First-principles data

According to HSE06, BaAuAgSnGe (C2) (remark: without LO-TO splitting) has an ω_max(Γ) of 167 1/cm.
According to LDA, zircon-type lutetium orthovanadate (under 6 GPa pressure) (remark: without LO-TO splitting) has an ω_max(Γ) of 960 1/cm. As measured, LuVO4 (I41/amd) at ambient pressure has a highest zone-centre phonon of 901 cm⁻¹ (Raman).
At the non-SCC DFTB (tight binding) level, silica (P6_322) (+1.6% strain applied along the [0001] axis) (remark: without LO-TO splitting) shows an ω_max(Γ) of 1210 1/cm. Measurements on unstrained SiO2 (P42/mnm) find a highest zone-centre phonon of 966.2 cm⁻¹ (Raman).
According to r2SCAN, ordered Mg0.25Zn0.75S (P-4m2) (remark: without LO-TO splitting) has an ω_max(Γ) of 404 1/cm.
According to PBEsol, Sc2MgCAs (P4/mmm) (at the lattice parameters of MgSc2CSb) (remark: without LO-TO splitting) has an ω_max(Γ) of 592 1/cm.
At the PBEsol level, delafossite CoPdO2 (-0.75% strain applied along the [1-100] axis) (remark: without LO-TO splitting) shows an ω_max(Γ) of 687 1/cm. When unstrained CoPdO2 (delafossite, R-3m) is measured, the highest zone-centre phonon is 730 cm⁻¹ (single crystal).
According to PBEsol, SnGe5S2Te4 (Cm) ([100] axis strained by +2%, remaining dimensions unchanged) (remark: without LO-TO splitting) has an ω_max(Γ) of 204 1/cm.
According to PBEsol, Zn2Li2PSb (R3m) (remark: without LO-TO splitting) has an ω_max(Γ) of 385 1/cm.
According to r2SCAN, SrAlF6 (Fm-3m) (remark: without LO-TO splitting) has an ω_max(Γ) of 593 1/cm.
According to AM05, rutile tin dioxide (P4_2/mnm) (+0.8% strain applied along the [110] axis) (remark: without LO-TO splitting) has an ω_max(Γ) of 722 1/cm. When unstrained SnO2 (rutile, P42/mnm) is measured, the highest zone-centre phonon is 777 cm⁻¹ (single crystal, B2g mode).
At the SevenNet-l3i5 (machine-learned potential) level, Ag2ScYSr2Se6 (Cm) (remark: without LO-TO splitting) shows an ω_max(Γ) of 227 1/cm.
According to r2SCAN, PbGe2Si7 (R3m) (remark: without LO-TO splitting) has an ω_max(Γ) of 488 1/cm.
At the MACE-MPA-0 (machine-learned potential) level, Cu2Mg2Cd (I4/mmm) (remark: without LO-TO splitting) shows an ω_max(Γ) of 320 1/cm.
According to PBEsol, TiMoCN (R3m) (under 7.5 GPa pressure) (remark: without LO-TO splitting) has an ω_max(Γ) of 704 1/cm.
At the r2SCAN level, CoSr2O3 (Immm) (remark: without LO-TO splitting) shows an ω_max(Γ) of 539 1/cm.
At the optB88-vdW level, Bi2Te3-type indium(III) telluride (remark: without LO-TO splitting) shows an ω_max(Γ) of 139 1/cm.
According to PBEsol, CrVMoWC2 (P4mm) (remark: without LO-TO splitting) has an ω_max(Γ) of 669 1/cm.
At the PET-OMat-S (machine-learned potential) level, Al6PAs4Sb (P3m1) (remark: without LO-TO splitting) shows an ω_max(Γ) of 417 1/cm.
At the r2SCAN level, GeSi5C6 (P31m) (remark: without LO-TO splitting) shows an ω_max(Γ) of 853 1/cm.
At the PBEsol level, BaRu2BP (I4mm) (remark: without LO-TO splitting) shows an ω_max(Γ) of 548 1/cm.
According to PBEsol, NiLaO2 (P4/mmm) (under biaxial strain of -1.6% in the (001) plane) (remark: without LO-TO splitting) has an ω_max(Γ) of 607 1/cm.
According to PET-OMat-S (machine-learned potential), GaTlCs2Se6 (Cm) (remark: without LO-TO splitting) has an ω_max(Γ) of 186 1/cm.
According to HSE06, Au4InSn3 (Pmm2) (remark: without LO-TO splitting) has an ω_max(Γ) of 172 1/cm.
According to MACE-MPA-0 (machine-learned potential), CaZnHf2O6 (Imm2) (remark: without LO-TO splitting) has an ω_max(Γ) of 769 1/cm.